Calculated properties

rutile hafnium oxide (P4_2/mnm, tetragonal) / PBE / shear modulus (VRH average) 104.4 GPa / Hill-averaged Young's modulus 269.3 GPa / elastic tensor component C11 269.1 GPa / elastic tensor component C12 183.8 GPa / elastic tensor component C13 144.3 GPa; vs lab value: HfO2 (P21/c): shear modulus 109.2 GPa (powder, sonic resonance at room temperature); HfO2 (monoclinic, P21/c): Young's modulus 240 GPa (298 K)
InAlPSb (R3m), at 3 GPa / MACE-MPA-0 (machine-learned potential) / shear modulus (VRH average) 25.84 GPa / Hill-averaged Young's modulus 69.52 GPa / elastic tensor component C11 116.8 GPa / elastic tensor component C12 59.30 GPa / elastic tensor component C13 48.34 GPa / elastic tensor component C33 128.1 GPa
Zr2FeSe2S2 (Cm) / SevenNet-l3i5+D3(BJ) (machine-learned potential) / shear modulus (VRH average) 24.41 GPa / Hill-averaged Young's modulus 65.20 GPa
lutetium niobate (LuNbO4) (P2_1, monoclinic) / MACE-MPA-0 (machine-learned potential) / shear modulus (VRH average) 79.89 GPa / Hill-averaged Young's modulus 208.7 GPa / VRH Poisson's ratio 0.306 / isotropic aggregate V_P 6.112 km/s / S-wave velocity of the polycrystalline material 3.232 km/s / Debye temperature from elastic wave velocities 469.7 K